[SevenNet-0 (machine-learned potential)] TaRuNiAl (space group P4mm) (remark: doubtful: it relaxed to a cell whose proportions differ from the given one's by over 8%): E_f = -0.57 eV/atom
[r2SCAN meta-GGA] BN (space group F-43m), +1% biaxial strain in the (111) plane: volume = 6.0 Å³/atom; vs measured: unstrained BN (F-43m): volume = 5.91 Å³/atom (diffraction)
[r2SCAN meta-GGA] In2AlPAs2 (space group I-4m2): volume = 25.6 Å³/atom
[PBEsol+D3(BJ)] CaMgS2 (space group P4/mmm): orientationally averaged effective hole mass (harmonic average) = 0.426 m₀, mixing enthalpy with respect to Fm-3m CaS and Fm-3m MgS = 59.40 meV atom⁻¹
[HSE06@PBE] In2AlN3 (space group P-3m1): calculated VBM–CBM gap = 2.22 eV
[PET-OMAD-S (machine-learned potential)] PtCuAl4 (space group I422): volume = 15.2 Å³/atom
[GW (G₀W₀@PBE)] SiC (space group P3m1), +1.5% biaxial strain in the (0001) plane: calculated minimum direct band gap = 3.232 eV; vs measured: unstrained SiC (cubic, F-43m): smallest direct gap = 6.0 eV (300 K)
[GGA-PBEsol] CsAu (space group Pm-3m), +2.4% biaxial strain in the (110) plane: D_calc = 7.415 g/cm3, ⟨d_NN⟩ = 3.588 Å, distance from gold to the closest atom in its first coordination shell = 3.588 Å, d_max from Au to its first coordination shell = 3.681 Å, lattice strain perpendicular to the (110) planes = -1.482 %; vs measured: unstrained CsAu (CsCl type, Pm-3m): density = 7.065 g/cm³
[vdW-DF2] Hf2AlNbN4 (space group I-4m2) (remark: doubtful: it includes the strain energy of another functional's geometry): E_f = -1.44 eV/atom
[DFT-LDA] orthorhombic BaCl2 (space group Pnma): electron band mass = 0.64 m₀
[HSE06@PBE] BeZnS2 (space group P3m1), +3% biaxial strain in the (0001) plane, other dimensions held: calculated minimum direct band gap = 4.316 eV
[DFT-LDA] TiSiC2 (space group P3m1): calculated VBM–CBM gap = 1.01 eV
[GGA-PBE] anatase TiO2 (space group I4_1/amd), at 7.5 GPa: orientationally averaged effective hole mass (harmonic average) = 1.448 m₀; vs measured: TiO2 (anatase, I41/amd) at ambient pressure: hole mass = 0.8 m_e (298 K)
[HSE06@PBE] CsAu3Se2 (space group P-3m1): calculated minimum direct band gap = 2.837 eV
[GGA-PBEsol] Li3As (space group Fm-3m): D_calc = 2.833 g/cm3, ⟨d_NN⟩ = 2.632 Å, unit cell dimension a = 6.078 Å, mean As-site bond distance (CN = 8) = 2.632 Å; vs measured: a = 6.214 Å (powder X-ray diffraction); Li3As (hexagonal, P63/mmc): density = 2.42 g/cm³ (calculated from crystal structure)
[GGA-PBEsol] D022 NbAl3 (space group I4/mmm), +2% uniaxial strain along [110]: volume = 15.9 Å³/atom
[PET-MAD-S 1.6 (machine-learned potential)] TiZrC2 (space group I4_1/amd): volume = 11.8 Å³/atom
[PBE+SOC] Ag, +1.5% shear strain between [001] and [110]: avg. Fermi velocity v_F = 14.19 10⁵ m/s, τ = 0.382 GPa
[DFT-LDA] YLu3Pt4Sb4 (space group P-43m): volume = 21.9 Å³/atom
[GGA-PBE] Pt: volume = 15.6 Å³/atom; vs measured: volume = 15.08 Å³/atom (diffraction)
[GGA-PBEsol] BeHgS2 (space group P-4m2): D_calc = 5.943 g/cm3, ⟨d_NN⟩ = 2.237 Å, mean bond length at the Hg site for 4-fold coordination = 2.523 Å, mean bond length at the Be site for 4-fold coordination = 2.141 Å
[DFT-LDA] TaW (space group Pm-3m), 1 + 1 superlattice: DOS near E_F (about ±0.4 eV) = 0.634 states/eV per atom, direction-averaged ω_p = 8.417 eV, orientation-averaged ρλ product = 6.463 10⁻¹⁶ Ω m²
[GGA-PBEsol] rock-salt NbC, +1.2% uniaxial strain along [110]: D_calc = 7.859 g/cm3, ⟨d_NN⟩ = 2.222 Å, distance from carbon to the closest atom in its first coordination shell = 2.222 Å, d_max from C to its first coordination shell = 2.233 Å, ⟨ε_⊥⟩ = -0.281 %; vs measured: unstrained NbC (face-centred cubic, Fm-3m): density = 7.82 g/cm³
[optB88-vdW] B2NP (space group P-4m2): orientationally averaged effective hole mass (harmonic average) = 0.304 m₀, modulus of rigidity (Hill average) = 208.0 GPa, VRH Young's modulus = 471.9 GPa, elastic stiffness c11 = 493.0 GPa, elastic stiffness c12 = 30.34 GPa